Task: estimate the G₀W₀@r²SCAN result for K2PdP2 (Cmcm) (start: r²SCAN).
Answer: smallest direct quasiparticle gap from G0W0 on top of r2SCAN 1.72 eV and energy difference between the lowest direct and fundamental quasiparticle gaps (G₀W₀, r²SCAN starting point) 0.06 eV

Task: estimate the G₀W₀@r²SCAN result for Al3ErSrSiO3N4 (P63mc, No. 186) (remark: 4f levels left out).
Answer: smallest direct quasiparticle gap from G0W0 on top of r2SCAN 4.34 eV and energy difference between the lowest direct and fundamental quasiparticle gaps (G₀W₀, r²SCAN starting point) 0.00 eV

Task: estimate the G₀W₀@r²SCAN result for HfB2O5 (P1, No. 1) (start: r²SCAN).
Answer: smallest direct quasiparticle gap from G0W0 on top of r2SCAN 7.41 eV and energy difference between the lowest direct and fundamental quasiparticle gaps (G₀W₀, r²SCAN starting point) 0.03 eV

Task: estimate the G₀W₀@r²SCAN result for SnAl2HgP4 (I-4, No. 82) (start: r²SCAN).
Answer: smallest direct quasiparticle gap from G0W0 on top of r2SCAN 2.01 eV and energy difference between the lowest direct and fundamental quasiparticle gaps (G₀W₀, r²SCAN starting point) 0.00 eV

Task: estimate the G₀W₀@r²SCAN result for dysprosium fluorosulfide (DySF) (P4/nmm, No. 129) (start: r²SCAN) (remark: 4f levels left out).
Answer: smallest direct quasiparticle gap from G0W0 on top of r2SCAN 2.88 eV and energy difference between the lowest direct and fundamental quasiparticle gaps (G₀W₀, r²SCAN starting point) 0.00 eV

Q: What does G₀W₀@r²SCAN give for wurtzite aluminum arsenide (P63mc, No. 186) (start: r²SCAN)?
A: The smallest direct quasiparticle gap from G0W0 on top of r2SCAN is 2.94 eV and the energy difference between the lowest direct and fundamental quasiparticle gaps (G₀W₀, r²SCAN starting point) is 0.17 eV.
Measurements on AlAs (zincblende, F-43m) find a smallest direct gap of 3.03 eV (300 K, excitonic gap, high impurity content, photoluminescence).

Task: estimate the G₀W₀@r²SCAN result for aluminum nitride (AlN) (R-3c, No. 167).
Answer: smallest direct quasiparticle gap from G0W0 on top of r2SCAN 3.90 eV and energy difference between the lowest direct and fundamental quasiparticle gaps (G₀W₀, r²SCAN starting point) 0.08 eV
In the lab, AlN (F-43m) shows a smallest direct gap of 5.93 eV (film, spectroscopic ellipsometry).

Q: What does G₀W₀@r²SCAN give for GeSiBr (P63/mmc) (start: r²SCAN)?
A: The smallest direct quasiparticle gap from G0W0 on top of r2SCAN is 1.78 eV and the energy difference between the lowest direct and fundamental quasiparticle gaps (G₀W₀, r²SCAN starting point) is 0.00 eV.

Q: What does G₀W₀@r²SCAN give for NdSBr (P21/c, No. 14) (remark: 4f levels left out)?
A: The smallest direct quasiparticle gap from G0W0 on top of r2SCAN is 4.37 eV and the energy difference between the lowest direct and fundamental quasiparticle gaps (G₀W₀, r²SCAN starting point) is 0.05 eV.

Task: estimate the G₀W₀@r²SCAN result for CsBeBr3 (R3m).
Answer: smallest direct quasiparticle gap from G0W0 on top of r2SCAN 7.57 eV and energy difference between the lowest direct and fundamental quasiparticle gaps (G₀W₀, r²SCAN starting point) 0.42 eV